Computed values

RuCo3Si4 in R3 (+2% biaxial strain parallel to (0001)) was studied in GGA-PBEsol, where its net spin moment equals 0.11 Bohr magnetons per atom.
FePt in Pm-3m was studied in WC (remark: not the ground state), where its net spin moment equals 1.72 Bohr magnetons per atom. In experiments on FePt (P4/mmm), the net moment is 1.7 μB/atom.
2H-BaMnO3 in P63/mmc was studied in GGA-PBEsol (remark: not the ground state), where its net spin moment equals 0.60 Bohr magnetons per atom.
LiFeAsO4 in Pnma (in the unit cell of LiFePO4) was studied in LDA, where its net spin moment equals 0.57 Bohr magnetons per atom.
Within GGA-PBE, AgFeGa4Se8 in C2 is found to have a net spin moment of 0.29 Bohr magnetons per atom.
Within revTPSS, CoNi3CuAl5 in P4mm is found to have a net spin moment of 0.05 Bohr magnetons per atom.
Li2FeO3 in C2/m (+2% biaxial strain parallel to (001)) was studied in LDA+U, where its net spin moment equals 0.67 Bohr magnetons per atom.
Pb2CdV2O8 in P21/m was studied in PBE+U, where its net spin moment equals 0.00 Bohr magnetons per atom.
Ni5Pd3 in I4/mmm was studied in GGA-PBE, where its net spin moment equals 0.59 Bohr magnetons per atom.
NiMn in P4/mmm was studied in r²SCAN, where its net spin moment equals 0.00 Bohr magnetons per atom.
Within GGA-PBE, Cu6RuPdN2 in P4/mmm is found to have a net spin moment of 0.18 Bohr magnetons per atom.
Mn2Ir3Au3 in P-4m2 was studied in GGA-PBE, where its net spin moment equals 0.95 Bohr magnetons per atom.
Within r2SCAN+rVV10, LaRu3Sn2 in P6/mmm is found to have a net spin moment of 0.26 Bohr magnetons per atom.
CaFeCoBi2 in I-4m2 was studied in GGA-PBE, where its net spin moment equals 0.89 Bohr magnetons per atom.
Within r²SCAN, Mg2VF8 in I-42m is found to have a net spin moment of 0.09 Bohr magnetons per atom.
Within r²SCAN, ZrVS4 in P-3m1 is found to have a net spin moment of 0.17 Bohr magnetons per atom.